crystal, symmetry, case, functional, remark, result, expt.
cubic CoCuAs, No. 216, -, DFT-r2SCAN, -, formation energy 0.11 eV per atom, -
tetragonal Zr₂WSi₂, No. 127, +1.6% biaxial strain in the (001) plane, LAK, -, DOS within ~0.2 eV of E_F 0.289 states/eV per atom, -
monoclinic Sn₄SeS₃, No. 8, Cm order with 40% unlike pairs, DFT-HSE06, -, theoretical VBM–CBM gap 0.65 eV, "SnS0.75Se0.25 (alloy, orthorhombic, Pnma): smallest direct gap 1.2 eV (film, UV-Vis transmission)"
rhombohedral Sb₃Se₄, No. 166, -, r²SCAN+D4, doubtful: it includes the strain energy of another functional's geometry, formation energy -0.17 eV per atom, -